r2SCAN+U predicts that K₂LiTi₅O₁₂ in P1 has a volume of 13.2 Å³ per atom.
r2SCAN predicts that AgInCr₄Se₈ in F4̄3m has a largest atomic moment of 2.94 μB, a magnetisation of 0.45 T and a lead of parallel spins over the best other order of 7 meV per magnetic atom.
r2SCAN+U predicts that AgCo₅O₈ in I4̄m2 has an energy of formation of -1.05 eV per atom.
r2SCAN predicts that Ti₄Fe₁₆AlSi₁₁(112) surface in I4/mmm (spin-unpolarized) has a surface energy of 2.67 J/m².
PBEsol gives Sc₆Ga₂O in Fm3̄m a density of 4.35 g/cm³, an energy above competing phases of 44 meV/atom and a states at Fermi level of 0.83 per eV per atom.
r2SCAN predicts that Ta₄Ge in P2 has a net moment of 0.00 μB per atom.
PBEsol gives ScTiFe2 in Cmcm a volume of 13.3 Å³ per atom.
HSE06 gives NiAs-type vanadium monotelluride a volume of 23.2 Å³ per atom. In the lab, it shows a volume of 20.61 Å³/atom (diffraction).
r2SCAN+rVV10 predicts that Cu₂HgRuSe₄ in P2₁ has an energy of formation of -0.27 eV per atom.
r2SCAN+rVV10 predicts that ZrMoO5 in P-1 has an energy of formation of -2.79 eV per atom.
r2SCAN gives Nb₆BeSn(221) surface in Pm3̄ a work function of 3.91 eV.
r2SCAN gives NbPS in Immm an energy of formation of -0.96 eV per atom.
r2SCAN predicts that TiMoAl₆(111) surface in P4/mmm has a surface energy of 1.73 J/m².
r2SCAN+rVV10 predicts that Ca₂SnS₄ in I4̄2d has an energy of formation of -1.58 eV per atom.
r2SCAN predicts that CrGe4 in P-3m1 has an energy of formation of 0.02 eV per atom.
r2SCAN predicts that MnSc₂AlO₆ in P6̄m2 (remark: the magnetic order is undecided) has a largest atomic moment of 3.05 μB and a magnetisation of 0.00 T.
PBEsol predicts that rock salt zinc oxide has a volume of 9.7 Å³ per atom. Measurements on ZnO (P63mc) find a volume of 11.90 Å³/atom (293 K, diffraction).
r2SCAN+U+rVV10 predicts that Cs₄MnCl₆ in R3̄c has an energy of formation of -2.13 eV per atom.
r2SCAN+rVV10 gives CmOI in Pmmn a largest atomic moment of 6.34 μB, a magnetisation of 0.00 T and a lead of parallel spins over the best other order of -26 meV per magnetic atom.
r2SCAN predicts that bismuth(III) oxide (Bi₂O₃) in P6₄ has an electronic permittivity by r2SCAN of 3.22.
r2SCAN+rVV10 predicts that Gd3O4 in C2/m has a volume of 15.5 Å³ per atom.
r2SCAN+U gives MnAuF₃ in P1 an energy of formation of -2.18 eV per atom.
r2SCAN+U+rVV10 gives TiSbO₂ in C222₁ a density of 5.29 g/cm³, an energy above competing phases of 61 meV/atom and a states at Fermi level of 0.02 per eV per atom.
r2SCAN+U predicts that NiFe₂SiO₆ in P1̄ has a net moment of 0.00 μB per atom.